First-principles data

Calculations on Fe2AlO4 (space group Imma) (on the lattice of V2AlO4) with DFT (PBEsol) yield a net magnetization of 0.71 Bohr magnetons per atom. Calculations on Co2OF2 (space group C2/m, No. 12) with rev-vdW-DF2 yield a net magnetization of 1.20 Bohr magnetons per atom. Calculations on lithium iron phosphate (space group R-3, No. 148) with LAK (remark: not the ground state) yield a net magnetization of 0.00 Bohr magnetons per atom. When LiFePO4 (orthorhombic olivine, Pnma) is measured, the saturation moment per atom is 0.6286 μB (single crystal, in a saturating field, 5 K, pulsed-field magnetization). With DFT (PBE), we obtain for cubic perovskite strontium cobaltite (-3% (001) biaxial strain, out-of-plane dimension fixed) a net magnetization of 0.50 Bohr magnetons per atom. Measurements on unstrained SrCoO3 (cubic perovskite, Pm-3m) find a saturation moment per atom of 0.5 μB. With PBE+U, we obtain for Co5Al3O9F (space group Pm) a net magnetization of 0.17 Bohr magnetons per atom. With PBE+U, we obtain for Cr2W2O9 (space group Fddd) a net magnetization of 0.00 Bohr magnetons per atom. Calculations on iron phosphate-II (↑↓↑↓ spin stacking of (001) planes) with DFT (r2SCAN) yield a net magnetization of 0.00 Bohr magnetons per atom. With DFT (PBEsol), we obtain for inverse trirutile Mn2TeO6 (space group P4_2/mnm, No. 136) (-1% uniaxial strain parallel to [110]) a net magnetization of 0.67 Bohr magnetons per atom. With DFT (PBE), we obtain for Ti2CoCu (space group P4mm) a net magnetization of 0.19 Bohr magnetons per atom. Calculations on cobalt(II) oxide (space group R3m, No. 160) (-3% (0001) biaxial strain, out-of-plane dimension fixed) with DFT (PBEsol) (remark: doubtful: the cells may differ in a second way, such as a distortion that only some of them made, so their differences needn't come from the stated change) yield a net magnetization of 0.00 Bohr magnetons per atom. Calculations on CoFe7 (space group Im-3m, No. 229) (+2.4% (001) biaxial strain) with DFT (PBE) yield a net magnetization of 2.25 Bohr magnetons per atom. With WC, we obtain for γ′-tetranickel nitride a net magnetization of 0.29 Bohr magnetons per atom.